Calculated properties

We ran rev-vdW-DF2 on Mn2AsCl (P4mm, No. 99) ((001) in-plane biaxial strain of -1.2%) and found that its lattice constant a is 3.856 Å, its lattice constant c is 5.411 Å, its density is 4.546 g/cm³, its mean distance to the nearest neighbour is 2.422 Å, its shortest distance from As to its first shell of neighbours is 2.448 Å and its longest distance from As to its first shell of neighbours is 2.448 Å. When PbMgSeTe (R3m, No. 160) is calculated with DFT (PBEsol), the lattice constant a is 4.214 Å, the lattice constant c is 21.00 Å, the density is 6.756 g/cm³ and the mean distance to the nearest neighbour is 2.909 Å. When CaMg4Hf (P-6m2, No. 187) is calculated with DFT (PBE), the lattice constant a is 5.987 Å, the lattice constant c is 9.535 Å, the density is 3.543 g/cm³ and the mean distance to the nearest neighbour is 3.014 Å. We ran DFT (PBEsol) on MoAg (Cmmm, No. 65) (+2% uniaxial strain parallel to [001]) and found that its lattice constant a is 3.524 Å, its lattice constant b is 3.899 Å, its lattice constant c is 4.593 Å, its density is 10.73 g/cm³, its mean distance to the nearest neighbour is 2.628 Å and its shortest distance from Ag to its first shell of neighbours is 2.628 Å. We ran DFT (r2SCAN) on LaNiSi (I4_1md, No. 109) ((001) in-plane biaxial strain of -3%) and found that its lattice constant a is 4.063 Å, its lattice constant c is 14.36 Å, its density is 6.325 g/cm³, its mean distance to the nearest neighbour is 2.607 Å, its shortest distance from Si to its first shell of neighbours is 2.356 Å and its longest distance from Si to its first shell of neighbours is 2.397 Å. As measured, unstrained LaNiSi (I41md) has a = 4.18, c = 14.078 Å (powder XRD). We ran DFT (PBEsol) on InGa3Al2N6 (Cm) and found that its lattice constant a is 11.88 Å, its lattice constant b is 3.207 Å, its lattice constant c is 7.635 Å, its density is 5.465 g/cm³, its mean distance to the nearest neighbour is 1.929 Å and its β of the conventional cell is 105.1 °. When PtNiGeSi (Pmn2_1, No. 31) is calculated with DFT (PBE), the lattice constant a is 3.534 Å, the lattice constant b is 5.593 Å, the lattice constant c is 5.927 Å, the density is 10.05 g/cm³, the mean distance to the nearest neighbour is 2.425 Å and the shortest distance from Ni to its first shell of neighbours is 2.395 Å. When Na2BiSbO6 (R3, No. 146) ((0001) in-plane biaxial strain of +1%) is calculated with DFT (r2SCAN), the lattice constant a is 5.512 Å, the lattice constant c is 15.71 Å, the density is 5.696 g/cm³, the mean distance to the nearest neighbour is 2.087 Å, the shortest distance from Bi to its first shell of neighbours is 2.110 Å and the longest distance from Bi to its first shell of neighbours is 2.153 Å. When CsScCl4 (P4_2/nmc, No. 137) is calculated with DFT (PBEsol), the lattice constant a is 7.135 Å, the lattice constant c is 8.781 Å, the density is 2.375 g/cm³, the mean distance to the nearest neighbour is 2.524 Å, the shortest distance from Cl to its first shell of neighbours is 2.322 Å and the longest distance from Cl to its first shell of neighbours is 2.322 Å. When Pt7NiGeSi7 (Pm, No. 6) (-2.4% uniaxial strain parallel to [010]) is calculated with DFT (PBE), the lattice constant a is 8.291 Å, the lattice constant b is 3.519 Å, the lattice constant c is 8.293 Å, the density is 11.64 g/cm³, the mean distance to the nearest neighbour is 2.414 Å and the shortest distance from Si to its first shell of neighbours is 2.362 Å. When Ta2O5 (Pmm2) is calculated with DFT (LDA), the lattice constant a is 3.813 Å, the lattice constant b is 7.243 Å, the lattice constant c is 6.160 Å, the density is 8.626 g/cm³, the mean distance to the nearest neighbour is 1.925 Å and the shortest distance from O to its first shell of neighbours is 1.912 Å. Experimentally, Ta2O5 (β (orthorhombic)) has a density of 8.18 g/cm³ (296 K). We ran DFT (r2SCAN) on HfMoN2 (P-6m2, No. 187) (under an applied pressure of 15 GPa) and found that its lattice constant a is 2.900 Å, its lattice constant c is 5.728 Å, its density is 12.04 g/cm³, its mean distance to the nearest neighbour is 2.172 Å, its shortest distance from Hf to its first shell of neighbours is 2.269 Å and its longest distance from Hf to its first shell of neighbours is 2.269 Å. We ran DFT (PBEsol) on NaH2OCl (Cmcm, No. 63) and found that its lattice constant a is 7.944 Å, its lattice constant b is 8.366 Å, its lattice constant c is 8.267 Å, its density is 1.849 g/cm³, its mean distance to the nearest neighbour is 1.490 Å and its shortest distance from O to its first shell of neighbours is 0.995 Å. We ran DFT (PBEsol) on HfWAlC (P-6m2, No. 187) (under an applied pressure of 8 GPa) and found that its lattice constant a is 3.065 Å, its lattice constant c is 13.65 Å, its density is 12.00 g/cm³, its mean distance to the nearest neighbour is 2.308 Å, its shortest distance from Al to its first shell of neighbours is 2.733 Å and its longest distance from Al to its first shell of neighbours is 3.065 Å. When Fe3PtNi3 (R3m) (-2.4% biaxial strain in the (0001) plane) is calculated with DFT (PBE), the lattice constant a is 2.542 Å, the lattice constant c is 44.50 Å, the density is 10.78 g/cm³, the mean distance to the nearest neighbour is 2.499 Å, the shortest distance from Ni to its first shell of neighbours is 2.485 Å and the longest distance from Ni to its first shell of neighbours is 2.728 Å. We ran DFT (PBEsol) on Cu2ZnSnS4 (I-42m) and found that its lattice constant a is 5.372 Å, its lattice constant c is 10.76 Å, its density is 4.700 g/cm³ and its mean distance to the nearest neighbour is 2.299 Å. Experimentally, it has a = 5.434, c = 10.856 Å (single crystal, single-crystal diffraction) and a density of 4.54 g/cm³ (kesterite, powder, measured density, not X-ray, direct density measurement).